DFT (LDA) predicts that the NaKCl2 (11-20) surface (space group R-3m) (film thickness 6.4 Å) has a calculated band gap of 3.9 eV.
rev-vdW-DF2 predicts that ZrTaCN (space group P3m1) has a calculated band gap of 0.0 eV.
HSE06@PBE gives MoSTe (space group Cm) a calculated band gap of 1.1 eV.
DFT-PBE gives the (100) surface of Ag2CuSn (space group Pmn21) (7.1 Å film) a calculated band gap of 0.0 eV.
DFT-PBEsol gives the (10-10) surface of WN (space group P63/mmc) (4.9 Å film) a calculated band gap of 0.0 eV.
When NiSi (Pnma) is measured, the band gap is 0 eV (a metal, no gap). revPBE predicts that MnP-type NiSi (space group Pnma) has a calculated band gap of 0.0 eV.
HSE06@PBE gives a 2D sheet of HfZrP2Cl2 (space group Pm) (layer count 2) a calculated band gap of 2.0 eV.
DFT-PBE gives the Al2PSb (11-20) surface (space group R3m) (film thickness 12.4 Å) a calculated band gap of 0.6 eV.
In the lab, bulk PtS (P42/mmc) shows a band gap of 0.64 eV (thermal gap). DFT-PBEsol gives the tetragonal PtS (101) surface (film thickness 18.3 Å) a calculated band gap of 0.2 eV.
HSE06@PBE predicts that W2MoO9 (space group Cmmm) has a calculated band gap of 1.9 eV.
Experimentally, KCl (Fm-3m) has a band gap of 8.7 eV. BLYP predicts that KCl has a calculated band gap of 5.2 eV.
Experimentally, SiO2 (P42/mnm) has an optical gap of 8.75 eV (single crystal, 290 K, optical absorption threshold). r²SCAN+rVV10 gives rutile-type SiO2 a calculated band gap of 6.5 eV.
DFT-r2SCAN gives Y2AlIn5 (space group I4/mmm) a calculated band gap of 0.0 eV.
Experiment gives bulk MgSe (zincblende, F-43m) a band gap of 4.0 eV. DFT-PBE gives the rock salt MgSe (001) surface (space group Fm-3m) (film thickness 5.4 Å) a calculated band gap of 2.4 eV.
As measured, AlP (F-43m) has a band gap of 2.45 eV (300 K, indirect). HSE06@PBE gives 2H-AlP a calculated band gap of 2.7 eV.
As measured, bulk TiN (rock-salt (B1), Fm-3m) has a band gap of 0 eV (a metal, no gap). vdW-DF predicts that the TiN (110) surface (film thickness 7.4 Å) has a calculated band gap of 0.0 eV.
DFT-PBE predicts that the Ge (111) surface (9.9-Å-thick slab passivated with hydrogen) has a calculated band gap of 0.6 eV.
DFT (LDA) predicts that cubic CsNbO3 has a calculated band gap of 1.2 eV.
DFT (LDA) gives Ge2Sc2Se5 (space group P-3m1) a calculated band gap of 0.6 eV.
PBEsol+D3(BJ) predicts that SnSiO4 (space group P2) has a calculated band gap of 2.5 eV.
DFT-PBEsol predicts that a (001)-oriented film of YS (thickness ≈ 11 Å) has a calculated band gap of 0.0 eV.
In experiments on bulk TlInSe2 (I4/mcm), the band gap is 1.22 eV (single crystal, 300 K, indirect). DFT-r2SCAN gives the TlSe-type TlInSe2 (101) surface (film thickness 10.4 Å) a calculated band gap of 1.5 eV.
DFT-r2SCAN predicts that the (11-20) surface of TaMoCN (space group P3m1) (4.4 Å film) has a calculated band gap of 0.0 eV.
Experimentally, bulk MgBr2 (P-3m1) has a band gap of 8.2 eV. r²SCAN+D3(BJ) gives a 2D sheet of CdI2-type MgBr2 (space group P-3m1) (layer count 4) a calculated band gap of 5.4 eV.